DFT results

- B$_4$N$_3$P (space group Cm, #8): r²SCAN computed bandgap energy 1.08 eV
- BaAu$_2$BAs (space group I4mm, #107), in the BaIr$_2$BAs lattice: GGA-PBEsol DOS near E$_F$ (about ±0.2 eV) 0.506 states/eV per atom, directionally averaged bare plasma frequency 4.129 eV, bare in-plane plasma frequency ω$_p$,ab 4.377 eV, Drude plasma frequency for light polarized along c 3.582 eV, directionally averaged resistivity–mean free path product 14.51 10⁻¹⁶ Ω m², bulk resistivity × MFP, basal plane 12.96 10⁻¹⁶ Ω m²
- ilmenite-type MgGeO$_3$ (space group R$\bar{3}$, #148), -3% [0001] uniaxial strain: r²SCAN lattice parameter a 4.969 angstrom, c-axis length 13.34 angstrom, density 5.064 g/cm^3, average distance from each atom to its closest neighbor 1.888 angstrom, minimum distance from O to its nearest neighbors 1.859 angstrom, distance from oxygen to the furthest atom in its first coordination sphere 2.147 angstrom [measured: unstrained MgGeO3 (ilmenite, R-3): a = 4.936, c = 13.76 Å, density 4.97 g/cm³]
- CsRbLiInH$_6$ (space group P3m1, #156): r²SCAN volume per atom 17.1 Å³/atom
- ilmenite-type ZnGeO$_3$ (space group R$\bar{3}$, #148), (0001) biaxial strain, ε = -2.4%: DSH computed bandgap energy 6.14 eV
- CaTiF$_6$ (space group Fm$\bar{3}$m, #225): Hartree-Fock computed lowest direct band-gap energy E$_{dir}$ 18.07 eV
- SnGeHgO2Cl2 (space group Cm): LDA computed bandgap energy 1.76 eV
- Ti$_3$Ru (space group Pm$\bar{3}$n, #223): TPSS (remark: doubtful: it includes the strain energy of another functional's geometry) enthalpy of formation -0.26 eV/atom
- ordered Sc$_{0.25}$Ga$_{0.25}$Al$_{0.5}$N (space group Pmm2, #25), (001) biaxial strain, ε = -1%: GGA-PBEsol elastic strain energy 1.504 meV atom⁻¹, mean in-plane stress σ$_∥$ (positive = tensile) -2.115 GPa
- CaTlO$_6$Br (space group P312, #149): r²SCAN volume per atom 13.4 Å³/atom
- YCrF6 (space group Fm-3m): GGA-PBEsol (remark: doubtful) average electron effective mass 1.39 m₀
- Cd$_2$HfZn$_3$ (space group P4/mmm, #123): PET-OMAD-S (machine-learned potential) volume per atom 17.3 Å³/atom
- TiSi$_2$C$_3$ (space group P3m1, #156): LDA volume per atom 11.0 Å³/atom
- YZn2Al2 (space group I4/mmm): SevenNet-0 (machine-learned potential) (remark: without LO-TO splitting) ω$_{max}$(Γ) 284 cm^-1
- BiInS3 (space group Cmc21): rVV10 enthalpy of formation -0.56 eV/atom
- SiO$_2$ (space group P$\bar{3}$m1, #164): r2SCAN+rVV10 computed lowest direct band-gap energy E$_{dir}$ 7.488 eV [measured: SiO2 (P42/mnm): optical gap 8.75 eV (single crystal, 290 K, optical absorption threshold)]
- Cu$_2$GeSTe$_2$ (space group Imm2, #44): r2SCAN+D3(BJ)-ATM+SOC volume per atom 23.5 Å³/atom
- chalcostibite CuSbS$_2$, +1.2% [100] uniaxial strain: PET-OMat-S (machine-learned potential) lowest zone-center optical phonon frequency (negative if imaginary) 37.07 cm^-1
- CaEu$_2$Zn$_2$Ga (space group I4mm, #107): GGA-PBEsol computed bandgap energy 0.00 eV
- Bi$_2$AsS (space group R$\bar{3}$m, #166): r²SCAN computed bandgap energy 0.00 eV
- gamma-MoC (space group P$\bar{6}$m2, #187), +2% biaxial (0001) strain at constant perpendicular cell length: r²SCAN average distance from each atom to its closest neighbor 2.219 angstrom, minimum distance from C to its nearest neighbors 2.219 angstrom, distance from carbon to the furthest atom in its first coordination sphere 2.219 angstrom
- NiAl$_3$ (space group C2/m, #12): r2SCAN+rVV10 DOS near E$_F$ (about ±0.2 eV) 0.451 states/eV per atom, ⟨v$_F$⟩ 6.751 10⁵ m/s
- Rb$_2$PI$_5$ (space group I4mm, #107): BLYP+D3(BJ) enthalpy of formation -1.36 eV/atom
- stannite Cu$_2$CdSiTe$_4$: GGA-PBEsol elastic stiffness coefficient c$_{33}$ 72.73 GPa, elastic stiffness coefficient c$_{44}$ 31.12 GPa, polycrystalline Poisson's ratio ν (Hill average) 0.321, longitudinal sound velocity v$_l$ (polycrystalline) 3.825 km s⁻¹, transverse sound velocity v$_t$ of the polycrystalline aggregate 1.966 km s⁻¹, Debye temperature derived from elastic moduli 217.6 K
- NaCdIrH$_6$ (space group F$\bar{4}$3m, #216): RPA@r2SCAN enthalpy of formation -0.17 eV/atom
- InPO4 (space group Cmmm): HSE06 computed bandgap energy 3.12 eV [measured: InPO4 (orthorhombic, Cmcm): band gap 4.5 eV]
- ReRh$_2$ (space group Cmcm, #63), (010) biaxial strain, ε = +1%: HSE06 DOS near E$_F$ (about ±0.2 eV) 0.464 states/eV per atom, elastic strain energy 5.935 meV atom⁻¹, mean in-plane stress σ$_∥$ (positive = tensile) 6.872 GPa
- hexagonal diamond Si (space group P6$_3$/mmc, #194), +0.5% [0001] uniaxial strain: rSCAN computed lowest direct band-gap energy E$_{dir}$ 1.254 eV [measured: unstrained Si (Fd-3m): smallest direct gap 3.4 eV (300 K)]
- CaAg$_2$GeS$_4$ (space group I222, #23), -0.75% [100] uniaxial strain: HSE06 computed lowest direct band-gap energy E$_{dir}$ 1.767 eV
- AgHg$_2$InS$_4$ (space group I$\bar{4}$2m, #121): LDA enthalpy of formation -0.37 eV/atom
- Ge$_3$Te$_4$ (space group R$\bar{3}$m, #166), in the Sn$_3$Te$_4$ lattice: r2SCAN+rVV10 average distance from each atom to its closest neighbor 2.875 angstrom, mean Ge-site bond distance (CN = 6) 2.963 angstrom
- NbW (space group Cmmm, #65): r²SCAN ρ(300 K) 5.3 μΩ cm